trigonal TiHf2Te6 [P-3m1]; r²SCAN+D3(BJ); crystal density: 7.333 g cm⁻³; average nearest-neighbour interatomic distance: 2.842 angstrom; lattice parameter a: 3.905 angstrom; cell parameter along the c axis: 20.07 angstrom; average distance from the Te site to its 3 nearest neighbors: 2.842 angstrom
orthorhombic AlGaInP3 [Imm2]; PBEsol; vL (polycrystal): 5.920 km s⁻¹; isotropic aggregate VS: 3.302 km s⁻¹; Debye temperature ΘD from the average sound velocity: 391.3 K
tetragonal Sc4In3YTe4 [I4mm]; r2SCAN (remark: doubtful: the cell and its end members may not have kept one structure); excess enthalpy over a mechanical mixture of P4/nmm YScTe and P4/nmm InScTe: 76.77 meV/atom
Hf2GaC [R-3m], +0.75% uniaxial strain along [11-20]; PBEsol (remark: without LO-TO splitting); highest optical phonon frequency at Γ: 607 cm^-1
damiaoite (In2Pt), (111) biaxial strain, ε = -2.4%; r²SCAN-L; atomic volume: 21.9 Å^3/atom; vs experiment: unstrained In2Pt (Fm-3m): volume = 21.37 Å³/atom (diffraction)
monoclinic V2ZrS5Se [Cm]; HSE06; calculated electronic band gap: 0.00 eV
hexagonal CuLa [P6_3/mmc]; HSE06; density of states within about 0.2 eV of the Fermi energy: 0.976 states/eV per atom; mean Fermi velocity ⟨vF⟩: 4.166 10⁵ m/s
rhombohedral SnPb3S4 [R-3m]; PET-MAD-S 1.6 (machine-learned potential); wavenumber of the lowest-lying optical phonon at the Brillouin zone centre (negative if imaginary): 24.26 cm^-1
cubic GaPtRhMn [F-43m], at the lattice parameters of MnRhPtAl; PET-OMat-S (machine-learned potential) (remark: without LO-TO splitting); highest optical phonon frequency at Γ: 223 cm^-1
orthorhombic InTi2 [Cmcm]; r²SCAN+SOC; formation energy from the elements: -0.21 eV per atom
orthorhombic CaHAs [Pnma]; LDA; bulk modulus B0: 46 GPa
rhombohedral Sn2CaN2 [R-3m]; r²SCAN+rVV10; mh* (harmonic average over directions): 0.443 m0
tetragonal NiCoTe2O2 [P4mm]; PBEsol; total magnetic moment per atom: 0.10 μ_B/atom
monoclinic Sc2B2O4SeS [Cm]; PBEsol; formation energy from the elements: -2.39 eV per atom
tetragonal Al2SbAs [P4/mmm]; HSE06; density of states within about 0.4 eV of the Fermi energy: 0.385 states/eV per atom; frequency of the highest optical mode at Γ in the computed cell: 268.3 cm^-1
tetragonal In3AgSb2Te2 [P-4m2], (001) biaxial strain, ε = +2%; optB88-vdW; atomic volume: 36.9 Å^3/atom